Simulation summary

When palladium monosilicide (PdSi) in P4/nmm, tetragonal is calculated with PET-OMat-S (machine-learned potential), the formation energy is -0.49 eV/atom. As measured, PdSi (Pnma) has a formation enthalpy of -57.8 kJ/mol.

When L10 ZnPt is calculated with PBEsol, the formation energy is -0.57 eV/atom.

When Sn₇S₅SeTe in R3m, rhombohedral is calculated with r2SCAN, the formation energy is -0.38 eV/atom.

We ran SCAN+rVV10 on NaCoF₆ in R3̄, rhombohedral (remark: doubtful: it includes the strain energy of another functional's geometry) and found that its formation energy is -2.01 eV/atom.

We ran r2SCAN on Li₃AsSe₄ in P4̄3m, cubic and found that its formation energy is -0.80 eV/atom.

When TiTaP in Pmmn, orthorhombic is calculated with PBEsol, the formation energy is -0.84 eV/atom.

When SrMg₅P₄ in P3̄m1, trigonal is calculated with optB88-vdW, the formation energy is -0.93 eV/atom.

When BaSr₂CaS₄ in P2/m, monoclinic is calculated with PBEsol, the formation energy is -2.16 eV/atom.

We ran rSCAN on Hf3TiN in Pm-3m and found that its formation energy is -0.82 eV/atom.

We ran MACE-MPA-0 (machine-learned potential) on Ag₆Zn in C2/m, monoclinic and found that its formation energy is -0.02 eV/atom.

When Ra4AsP3H4 in R3m is calculated with HSE06 (remark: doubtful: it includes the strain energy of another functional's geometry), the formation energy is -0.75 eV/atom.

When Sc₂SbSe in R3̄m, rhombohedral is calculated with PET-OMat-S (machine-learned potential), the formation energy is -1.25 eV/atom.

When Ba2ZnO2Br2 in C2/m is calculated with HSE06, the formation energy is -2.30 eV/atom.

When ZnTaNO₂ in I4/mcm, tetragonal is calculated with BLYP (remark: doubtful: it includes the strain energy of another functional's geometry), the formation energy is -1.43 eV/atom.

When Ca2IrAgC in P4/mmm is calculated with HSE06, the formation energy is -0.30 eV/atom.

When CdPbSTe in Pmm2, orthorhombic is calculated with HSE06, the formation energy is -0.48 eV/atom.

We ran PET-MAD-S 1.6 (machine-learned potential) on Rh₂CuAl₄ in P4/mmm, tetragonal and found that its formation energy is -0.71 eV/atom.

We ran PBEsol on La2Sn2Te in R-3m and found that its formation energy is -0.98 eV/atom.

When InGa₃Al₂As₆ in Pmm2, orthorhombic is calculated with LDA, the formation energy is -0.34 eV/atom.

We ran r2SCAN on BeZn₂STeSe in C2, monoclinic and found that its formation energy is -0.76 eV/atom.

We ran MACE-MPA-0+D3(BJ) (machine-learned potential) on lithium sulfide (Li₂S) in Pnma, orthorhombic and found that its formation energy is -1.43 eV/atom. Measurements on Li2S (Fm-3m) find a formation enthalpy of -440 kJ/mol (298 K, thermochemical tables).

When Cd2Mg2S3Se in R3m is calculated with PET-OMat-S+D3(BJ) (machine-learned potential), the formation energy is -1.02 eV/atom.

When Pb2SiC3 in P3m1 is calculated with PET-MAD-S 1.6 (machine-learned potential), the formation energy is 1.18 eV/atom.

We ran HSE06 on ZrZn₃ in Pm3̄m, cubic (remark: doubtful: it includes the strain energy of another functional's geometry) and found that its formation energy is -0.25 eV/atom.

When Cs₂Sb₂STe₃ in P1, triclinic is calculated with PET-MAD-S 1.6 (machine-learned potential), the formation energy is -0.70 eV/atom.

When Hf3Si in I4/mmm is calculated with r2SCAN+rVV10 (remark: doubtful: it includes the strain energy of another functional's geometry), the formation energy is -0.28 eV/atom.

We ran PET-OMAD-S (machine-learned potential) on PtAgGa₆ in P6̄m2, hexagonal (remark: doubtful: it relaxed to a cell whose proportions differ from the given one's by over 8%) and found that its formation energy is -0.06 eV/atom.

We ran LDA on TiCd₂Sn in P4/mmm, tetragonal and found that its formation energy is -0.14 eV/atom.

When BePbSn₂Te₄ in P2/m, monoclinic is calculated with HSE06 (remark: doubtful: it includes the strain energy of another functional's geometry), the formation energy is -0.13 eV/atom.

When Na₂TlInCl₄ in P2/m, monoclinic is calculated with PBEsol, the formation energy is -1.34 eV/atom.

We ran SOGGA on Sc₂NbVO₇ in Cm, monoclinic and found that its formation energy is -2.95 eV/atom.

We ran LDA on In₅PAsSb₃ in Imm2, orthorhombic (remark: doubtful: it includes the strain energy of another functional's geometry) and found that its formation energy is -0.12 eV/atom.